DFT results

Calculations on Sc2Ti2O7 (space group C2/m) with PBEsol yield a cell volume per atom of 13.0 Å^3/atom. Calculations on SrCaCd4P4 (space group C2/m) with PET-OMAD-S (machine-learned potential) yield a Voigt–Reuss–Hill shear modulus of 34.41 GPa, a polycrystalline Young's modulus (Hill) of 85.64 GPa, a polycrystalline Poisson's ratio ν (Hill average) of 0.244, a longitudinal sound speed in the polycrystalline material of 4.425 km s⁻¹, a polycrystalline transverse sound velocity of 2.574 km s⁻¹ and a Debye temperature Θ_D from the average sound velocity of 301.5 K. With r2SCAN, we obtain for NbSi2C3 (space group P3m1) a calculated energy band gap of 0.00 eV. With PBE, we obtain for CdTe a bulk modulus of 35 GPa. In the lab, CdTe (F-43m) shows a bulk modulus of 42.4 GPa (zincblende). Calculations on KAg2I3 (space group Cmcm) with PBEsol yield a polycrystalline transverse sound velocity of 1.106 km s⁻¹ and a Debye temperature Θ_D from the average sound velocity of 111.5 K. With LDA, we obtain for WC-type NbN (space group P-6m2) (-0.5% biaxial strain in the (0001) plane) an average DOS within approximately ±0.2 eV of the Fermi level of 0.119 states/eV per atom, a strain energy E_s of 1.305 meV atom⁻¹ and an average of the two in-plane principal stresses (tension taken as positive) of -4.068 GPa. With PBE, we obtain for CO2 (space group P6_222) a cell volume per atom of 8.3 Å^3/atom. As measured, CO2 (Pa-3) has a volume of 14.82 Å³/atom (150 K, diffraction). Calculations on W2MoReS8 (space group P3m1) with SCAN (remark: doubtful: it includes the strain energy of another functional's geometry) yield a ΔH_f of -0.71 eV per atom. With r2SCAN, we obtain for Ru2CuAl6 (space group C2/m) a length of lattice vector a of 8.951 Å, a unit-cell parameter b of 3.131 Å, a length of lattice vector c of 9.450 Å, a ρ_calc of 5.723 g/cc, an average nearest-neighbor distance ⟨d_NN⟩ of 2.574 Å and a conventional-cell β of 110.5 deg. Calculations on Cd3ZnSe4 (space group P3m1) (+1.5% uniaxial strain parallel to [11-20]) with Stillinger-Weber (force field) yield a cell volume per atom of 26.5 Å^3/atom. With PW91, we obtain for Mo4IrPt3 (space group Pmm2) ((001) biaxial strain, ε = -0.75%) an average DOS within approximately ±0.2 eV of the Fermi level of 0.576 states/eV per atom. Calculations on Mg2PBr (space group R3m) (using the Mg2PI cell parameters) with PBE+D3(BJ) yield an average nearest-neighbor distance ⟨d_NN⟩ of 2.510 Å and an average distance from the Br site to its 3 nearest neighbors of 2.775 Å. With LAK, we obtain for Sn7Si5 (space group P3m1) a cell volume per atom of 29.9 Å^3/atom. Calculations on GaAlPSb (space group R3m) (using the GaAlAsSb cell parameters) with PBEsol (remark: doubtful) yield an average DOS within approximately ±0.2 eV of the Fermi level of 0.046 states/eV per atom. Calculations on ZrCl4 (space group P2/c) (under +3.6% shear between [001] and [010]) with HSE06 yield a calculated E_g^dir of 4.872 eV. Calculations on TiTaRuCu (space group F-43m) ((001) biaxial strain, ε = -1.6%) with PBE yield a calculated energy band gap of 0.00 eV. Calculations on Ge2Si (space group I4/mmm) with PW91 yield an average DOS within approximately ±0.2 eV of the Fermi level of 0.446 states/eV per atom, a Fermi-surface average of v_F of 10.94 10⁵ m/s and a ΔE relative to Pm of 413.4 meV atom⁻¹. Calculations on Fe4Co3Pt (space group Cmmm) ([010] axis strained by +2%, remaining dimensions unchanged) with PBEsol yield an average nearest-neighbor distance ⟨d_NN⟩ of 2.452 Å, a min. Fe–1NN distance of 2.387 Å and a first-shell Fe bond distance (max.) of 2.892 Å. Calculations on CdZn3O4 (space group P3m1) with PBE yield a length of lattice vector a of 3.356 Å, a length of lattice vector c of 11.05 Å, a ρ_calc of 5.741 g/cc and an average nearest-neighbor distance ⟨d_NN⟩ of 2.018 Å. Calculations on rutile VO2 (space group P42/mnm) (+2.25% shear strain between [001] and [110]) with LDA (VWN) yield an average DOS within approximately ±0.2 eV of the Fermi level of 0.600 states/eV per atom, a spin polarisation near the Fermi level of 68.69 % and a largest single-site spin moment (m_max) of 0.861 μB. With HSE06@PBE, we obtain for orthorhombic Sb2Se3 a calculated energy band gap of 1.35 eV. In the lab, Sb2Se3 (Pnma) shows a band gap of 1.2 eV (orthorhombic). Calculations on AgNiHfF7 (space group Cmcm) with PBE+U yield a length of lattice vector a of 6.545 Å, a unit-cell parameter b of 10.82 Å and a length of lattice vector c of 7.934 Å. Calculations on Mg3BiPAs2 (space group P-6m2) with MACE-MPA-0 (machine-learned potential) yield a lowest optical phonon frequency at Γ (imaginary shown as negative) of 36.03 cm-1. Calculations on RuBr3 (space group P6_3/mcm) (+2.4% equibiaxial strain in (0001), other strain components zero) with LDA yield an average DOS within approximately ±0.2 eV of the Fermi level of 0.684 states/eV per atom, a strain energy E_s of 5.271 meV atom⁻¹ and an average of the two in-plane principal stresses (tension taken as positive) of 1.323 GPa. With PET-OMat-S (machine-learned potential), we obtain for HfZrRu3N5 (space group Imm2) a ΔH_f of -0.46 eV per atom. Calculations on Ag2NiSn (space group Pmmn) (under 5 GPa) with TPSS yield an average DOS within approximately ±0.2 eV of the Fermi level of 0.390 states/eV per atom. With r2SCAN, we obtain for Pt4GeSi3 (space group Pmc2_1) (+2% uniaxial strain parallel to [010]) a cell volume per atom of 15.5 Å^3/atom. Calculations on Mo3Cr3Si2 (space group R32) (+1.5% uniaxial strain parallel to [0001]) with PBE yield an average DOS within approximately ±0.2 eV of the Fermi level of 0.663 states/eV per atom, a strain energy E_s of 2.849 meV atom⁻¹ and a stress along the uniaxial loading direction (positive for tension) of 4.592 GPa. Calculations on Ca2Ni7B3 (space group P6/mmm) with PBE yield a ΔH_f of -0.33 eV per atom. Calculations on Ba2ZrTiO6 (space group Fm-3m) (at 10 GPa) with PBE yield a length of lattice vector a of 8.088 Å, a ρ_calc of 6.399 g/cc, an average nearest-neighbor distance ⟨d_NN⟩ of 2.155 Å, a min. Ti–1NN distance of 1.964 Å, a first-shell Ti bond distance (max.) of 1.964 Å and a relative change in volume ΔV/V_0 of -5.484 %. Calculations on GeFe2O4 (space group Fd-3m) (at 6 GPa) with PBE yield a cell volume per atom of 10.4 Å^3/atom. Measurements on GeFe2O4 (Fd-3m) at ambient pressure find a volume of 10.63 Å³/atom (diffraction). With r2SCAN, we obtain for Sr2YInTe5 (space group Cmc2_1) a directional harmonic mean hole mass ⟨1/m_h*⟩⁻¹ of 0.469 m0.